DFT results

trigonal Ga7InSe8 (P3m1), neutral Li at an interstitial site (Li_i), supercell size: 48 atoms, reference: pure elements | PBE+D3(BJ) (remark: doubtful) | formation energy: -0.4 eV
hexagonal WSeS (tungsten sulfoselenide) (P-6m2), neutral missing S atom (VS) (site 2 of 2), supercell of 36 atoms | PBE+D3(BJ) | calculated widest gap near the Fermi level: 0.400 eV | calculated gap between filled and empty levels: 0.400 eV [experimental value: WSeS (P3m1): optical gap = 1.84 eV (film, 1 layer, photoluminescence band centre)]
orthorhombic In2Ca3As4 (Pnnm), neutral missing Ca atom (VCa) (10-fold site), supercell size: 36 atoms, reference: pure elements | DFT (PBEsol) (remark: doubtful) | formation energy: 3.9 eV
monoclinic PtIrGeSi (Pm), Zn dopant on a Pt site (ZnPt) (10-fold site), -1.5% biaxial strain in the (001) plane (indexed on the ordered cell), 25% Zn doping | vdW-DF-C09 | density of states within about 0.4 eV of the Fermi level: 0.285 states/eV per atom
tetragonal AlAgCo (I4mm), (100) surface plane, 4.4 Å slab | DFT (PBE) | work function: 4.0 eV
Cr3Si-type PtTi3, Hf dopant on a Ti site (HfTi), site fraction 1/24 | DFT (PBE) (remark: doubtful: it includes the strain energy of another functional's geometry) | substitution energy: 0.2 eV
hexagonal tungsten mononitride (P-6m2) | DFT (r2SCAN) | volume: 10 Å³/atom [experimental value: volume = 10.23 Å³/atom (diffraction)]
InN (indium(III) nitride), (110) surface slab, about 11 Å thick, with boron in place of the outermost indium | DFT (PBEsol) | mean distance to the nearest neighbour: 1.849 Å | height between the outermost atoms: 7.625 Å | distance from a replaced site to the nearest atom of the rest of the film: 1.418 Å